Formula	Symmetry	System	lab value	Functional	Remark	ω_max(Γ) [1/cm]
zinc-blende ZnS	-	-	highest zone-centre phonon 278 cm⁻¹ (at 16 K, by Raman scattering)	Stillinger-Weber (force field)	without LO-TO splitting	473
trigonal CdHgSTe	P3m1, No. 156	under biaxial strain of -0.8% in the (0001) plane	-	Stillinger-Weber (force field)	without LO-TO splitting	332